DFT results

Experiment gives bulk InP (zincblende, F-43m) a band gap of 1.42 eV (0 K).
Task: estimate the HSE result for the (001) face of tetragonal indium monophosphide (InP) in P42/mnm (10.4 Å slab).
Answer: calculated minimum direct band gap 1.426 eV

Q: What does vdW-DF2 give for orthorhombic Ga2SeS in Imm2?
A: The calculated minimum direct band gap is 1.273 eV.

Task: estimate the HISS result for the orthorhombic In2Ga3P4As(100) surface in Imm2 (4.0 Å slab).
Answer: calculated minimum direct band gap 2.405 eV

Q: What does HSEsol give for the tetragonal BeCN2(110) surface in I-42d (10.9 Å slab)?
A: The calculated minimum direct band gap is 5.757 eV.

Q: What does GW (G0W0 from r²SCAN) give for tetragonal rubidium perrhenate (RbReO4) in I41/a?
A: The calculated minimum direct band gap is 7.785 eV.

Q: What does HISS give for the (11-20) surface of Sc2In3N5 in R3m (7.0 Å film)?
A: The calculated minimum direct band gap is 2.363 eV.

Task: estimate the HSE result for the monoclinic Pb5CdS6(100) surface in C2/m (10.1 Å slab).
Answer: calculated minimum direct band gap 1.683 eV

Task: estimate the HISS result for the (001) surface of KTcO3 in P21/m (6.5 Å film).
Answer: calculated minimum direct band gap 3.625 eV

Q: What does HLE16 give for triclinic RuAs3 in P-1?
A: The calculated minimum direct band gap is 0.610 eV.

Q: What does r²SCAN+D3(BJ) give for a free-standing 2D crystal of monoclinic SnPtS2Se2 in Cm (2-layer-thick film)?
A: The calculated minimum direct band gap is 1.269 eV.

Q: What does HISS give for a free-standing 2D crystal of orthorhombic lanthanum(III) iodide (LaI3) in Cmcm (3-layer-thick film)?
A: The calculated minimum direct band gap is 3.068 eV.

Task: estimate the HSE result for the monoclinic SrCuBiS3(010) surface in P21/m (7.9 Å slab).
Answer: calculated minimum direct band gap 2.155 eV

Q: What does HISS give for the orthorhombic Na2PtSe2(100) surface in Cmc21 (3.7 Å slab)?
A: The calculated minimum direct band gap is 2.121 eV.

Task: estimate the r²SCAN+D4 result for the orthorhombic Ca2MgO3(001) surface in Immm (9.8 Å slab).
Answer: calculated minimum direct band gap 2.450 eV

Task: estimate the HISS result for the orthorhombic Ag2TlAsS4(001) surface in I222 (12.1 Å slab).
Answer: calculated minimum direct band gap 2.762 eV

Task: estimate the LDA result for the trigonal RbGaSbH(11-20) surface in P3m1 (8.7 Å slab).
Answer: calculated minimum direct band gap 1.610 eV

Q: What does HISS give for the trigonal RbTlS(11-20) surface in P3m1 (8.6 Å slab)?
A: The calculated minimum direct band gap is 2.553 eV.

Task: estimate the HSE result for the monoclinic HgN2(010) surface in C2/m (8.7 Å slab).
Answer: calculated minimum direct band gap 2.382 eV

Task: estimate the HISS+SOC result for the trigonal CsTiO6I(11-20) surface in P312 (7.8 Å slab).
Answer: calculated minimum direct band gap 4.698 eV

Q: What does r²SCAN give for the orthorhombic BiF2Cl(001) surface in Cmcm (7.2 Å slab)?
A: The calculated minimum direct band gap is 4.050 eV.

Task: estimate the GW (G0W0 from r²SCAN) result for the cubic Ca2RuH6(111) surface in Fm-3m (16.4 Å slab).
Answer: calculated minimum direct band gap 4.157 eV

As measured, BaSi2 (Pnma) has a smallest direct gap of 1.39 eV (film, 500 nm, 295 K, direct absorption edge from photocurrent spectrum).
Q: What does HSE give for the SrSi2-type barium silicide(001) surface (15.0 Å slab) (remark: doubtful: the gap is so narrow that the bands may be crossed or inverted)?
A: The calculated minimum direct band gap is 0.361 eV.

Experimentally, bulk BaBi2O6 (P-31m) has an optical gap of 2.6 eV (diffuse reflectance).
Task: estimate the r²SCAN result for the (10-11) surface of BaBi2O6 in P-31m (11.1 Å film).
Answer: calculated minimum direct band gap 1.623 eV

In the lab, bulk Mg2Si (antifluorite, Fm-3m) shows a smallest direct gap of 2.27 eV (E0 transition at k = 0, tentative assignment, electroreflectance).
Task: estimate the GGA-PBEsol result for the β-dimagnesium silicide(111) surface (11.0 Å slab).
Answer: calculated minimum direct band gap 1.298 eV

Task: estimate the HISS result for orthorhombic K2CuNbSe4 in Fddd.
Answer: calculated minimum direct band gap 3.006 eV

Task: estimate the HISS result for a (101)-cut slab of PtTe (approximately 14 Å thick, with Se on the outermost Te sites).
Answer: calculated minimum direct band gap 1.592 eV

Task: estimate the GW (G0W0 from r²SCAN) result for monoclinic PbSnSTe in P21/m.
Answer: calculated minimum direct band gap 0.740 eV

Task: estimate the HSE result for GaAlS2Se in Cm.
Answer: calculated minimum direct band gap 3.074 eV

Q: What does r²SCAN+rVV10 give for a free-standing 2D crystal of trigonal TiSnPtSe6 in P312 (layer number N = 1)?
A: The calculated minimum direct band gap is 0.783 eV.

As measured, bulk Y2Ti2O5S2 (Ruddlesden-Popper type layered perovskite, tetragonal, I4/mmm) has a band gap of 1.9 eV (powder, UV-vis diffuse reflectance spectroscopy).
Task: estimate the HISS result for the (101) surface of Y2Ti2O5S2 in I4/mmm (7.4 Å film).
Answer: calculated minimum direct band gap 2.857 eV

Task: estimate the HSE06+D3(BJ) result for a sheet of HfSeTe in C2/m (1 layer).
Answer: calculated minimum direct band gap 0.723 eV

Task: estimate the HSE result for the tetragonal CaAlSi(100) surface in I41md (4.2 Å slab) (remark: doubtful).
Answer: calculated minimum direct band gap 0.282 eV